crystal	space group	measured	theory	plasma frequency [eV]	Fermi velocity v_F (rms) [×10⁵ m/s]	interconnect figure of merit ρλ [×10⁻¹⁶ Ω m²]	lowest free-carrier plasma energy [eV]	maximum plasma energy ħω_p [eV]	product of bulk resistivity and mean free path (ρ_0λ) along the optimal axis [×10⁻¹⁶ Ω m²]
epsilon-NbN	P63/mmc	NbN (Fm-3m): plasma energy = 9.15 eV (film, Drude-Lorentz fit to a published dielectric function)	r2SCAN	5.43	4.21	7.60	5.31	5.66	6.72
La2NiAuC	P4/mmm	-	r2SCAN	4.37	4.44	12.2	3.89	5.20	8.33
Mg6In2Ga	P-62m	-	r2SCAN	5.31	8.75	16.6	3.96	7.30	10.0
Ti2Ta2Nb5	P-1	-	r2SCAN	4.66	3.22	8.24	4.39	4.83	7.52